First-principles data

We ran HSE06@PBE on a (100) film of Y2O3 (about 11 Å thick) and found that its calculated smallest direct gap is 5.036 eV.
When the (001) surface of rock-salt CaSe in Fm-3m (5.9 Å film) is calculated with HSE06@PBE, the calculated smallest direct gap is 3.575 eV. Experimentally, bulk CaSe (Fm-3m) has a smallest direct gap of 4.9 eV (at an unstated temperature).
We ran HSE06 hybrid DFT on the beta-carborundum (110) surface (13.9 Å film, hydrogen-capped) and found that its calculated smallest direct gap is 2.691 eV. Measurements on bulk SiC (3C, F-43m) find a smallest direct gap of 6.0 eV (298 K).
When the Ga₂AlP₃ (112̄0) surface in P3m1, No. 156 (3.9 Å film) is calculated with DFT (PBEsol), the calculated smallest direct gap is 2.075 eV.